DFT results

At the GLLB-SC level, rhombohedral Na₃SbS₃ (R3c) (at 4 GPa) shows a calculated E_gap of 3.84 eV.

According to rSCAN, a 2D sheet of GeCrTe₃ has an ionization potential (IP) of 5.10 eV.

At the PBE+D3(BJ) level, hexagonal MoReSe₄ (P6̄m2) (at 1.5 GPa) shows a length of lattice vector a of 3.232 Å, a lattice parameter c of 12.47 Å, a density of 8.801 g/cm³, an average nearest-neighbor distance of 2.520 Å, a min. Se–1NN distance of 2.517 Å and a d_max from Se to its first coordination shell of 2.523 Å.

At the GFN1-xTB (tight binding) level, In3Al3P5As (P3m1) shows a B0 of 67 GPa.

According to DFT-PBE, hexagonal La₂SSe₂ (P6̄m2) has a hole eff. mass (directional harmonic avg.) of 0.447 mₑ, a GH of 10.48 GPa, a modulus of elasticity (Hill average) of 29.28 GPa, an elastic stiffness c11 of 72.46 GPa and an elastic stiffness c12 of 62.38 GPa.

At the rev-vdW-DF2 level, Mo2S3Se (P3m1) shows a cell volume per atom of 18.5 Å³/atom.

According to DFT-PBEsol, a 2D sheet of VTe₂ has a spin polarization near the Fermi level of -22.32 %.

At the PET-OMat-S (machine-learned potential) level, monoclinic CoNiAl₂ (Pm) shows a GH of 64.57 GPa, a modulus of elasticity (Hill average) of 171.2 GPa, a Γ-point frequency of the computational cell's topmost phonon branch of 366.6 cm-1, a total-energy difference E − E(ordered P2/m) of 1.884 meV per atom, a Poisson's ratio (Hill) of 0.326 and a longitudinal sound speed in the polycrystalline material of 6.442 km/s.

At the DFT-HSE06 level, tetragonal HfSn₃O₈ (P4̄2m) shows a calculated min. direct gap of 3.294 eV.

At the DFT-PBEsol level, hexagonal BaGaBO₃F₂ (P6̄2c) shows a B0 of 75 GPa.

According to DFT-PBEsol, TaNbCN (P3m1) (-3.6% biaxial strain in the (10-10) plane, other dimensions held) (remark: without LO-TO splitting) has a highest-frequency Γ mode without LO–TO splitting of 777 cm-1.

According to HSE06@PBE, GaAlBP3 (C2221) (on the lattice of GaAlBAs3) has a calculated min. direct gap of 2.054 eV.

According to DFT-PBEsol, trigonal In₃GaAl₂N₆ (P3m1) has a GH of 71.26 GPa, a modulus of elasticity (Hill average) of 186.0 GPa, an elastic stiffness c11 of 257.3 GPa, an elastic stiffness c12 of 108.7 GPa and an elastic stiffness c13 of 99.60 GPa.

At the DFT-PBEsol level, hexagonal HfCo₆Ge₆ (P6/mmm) (-0.8% uniaxial strain along [1-100]) shows a density of states within about 0.4 eV of the Fermi energy of 0.744 states/eV per atom.

At the DFT (LDA) level, monoclinic ordered Sn₀.₂₅Si₀.₇₅O₂ (C2/m) (+3% shear strain between [100] and [010]) shows an electron band mass of 0.35 mₑ.

At the DFT-PBEsol level, rhombohedral V₂CoIrSi₈ (R3m) shows a density of 5.593 g/cm³, an average nearest-neighbor distance of 2.370 Å, a length of lattice vector a of 3.649 Å, a lattice parameter c of 44.63 Å and an average distance from the V site to its 8 nearest neighbors of 2.540 Å.

According to HSE06@PBE, stishovite (SiO2) (P42/mnm) (+1.2% shear strain between [100] and [001]) has a calculated min. direct gap of 7.844 eV. When unstrained SiO2 (P42/mnm) is measured, the optical gap is 8.75 eV (single crystal, 290 K, optical absorption threshold).

According to PBEsol+U, rhombohedral ScBi₂FeO₆ (R3) (+1% biaxial strain in the (0001) plane) has a hole eff. mass (directional harmonic avg.) of 1.268 mₑ, a max. atomic spin moment ms of 4.197 μ_B, a total energy per atom referenced to zero strain of 2.427 meV per atom and an average of the two in-plane principal stresses (tension taken as positive) of 2.997 GPa.

According to DFT-PBE, HfZrW4 (F-43m) (+4.5% biaxial strain in the (001) plane) has a calculated E_gap of 0.00 eV.

According to DFT (LDA), Fe (Im-3m) (started as Fmmm) has an elastic stiffness c12 of 195.8 GPa, an elastic stiffness c44 of 150.6 GPa, a max. atomic spin moment ms of 1.926 μ_B and a ΔE vs. BCC of -1.75 meV per atom. Experimentally, Fe (Im-3m) has a C12 of 141 GPa (α, bcc, single crystal, 298 K), a C44 of 117 GPa (298 K, ambient conditions) and an ordered moment of 2.18 μB (for Fe, net of 3d and 4s parts, neutron diffraction).

According to DFT-PBEsol, orthorhombic TiVO₄ (Pnc2) (-3.6% biaxial strain in the (100) plane) has a cell volume per atom of 9.5 Å³/atom.

At the DFT (LDA) level, rhombohedral ordered Mg₀.₅Zn₀.₅Se (R3̄m) (remark: doubtful: the cell is unstable against strain in DFT) shows an elastic stiffness c44 of 47.50 GPa.

At the PBE+U level, monoclinic Fe₂AsO₅ (C2/c) shows a length of lattice vector a of 7.971 Å, a lattice constant b of 7.936 Å, a lattice parameter c of 7.390 Å and a β (conventional cell) of 121.0 °.

At the DFT-PBEsol level, trigonal Cu₂AuIn₂ (P3m1) (-1% biaxial strain in the (10-10) plane) shows a density of states within about 0.2 eV of the Fermi energy of 0.258 states/eV per atom, a total energy per atom referenced to zero strain of 1.495 meV per atom and an average of the two in-plane principal stresses (tension taken as positive) of -1.478 GPa.